DFT results

Crystal; Space group; experiment; Method; Calculated band gap [eV]
BeGeN2; I-42d; BeGeN2 (Pmc21): band gap 4.9 eV (powder, diffuse reflectance); HSE06 hybrid DFT; 4.46
P3Sc; Im-3; -; r2SCAN meta-GGA; 0.00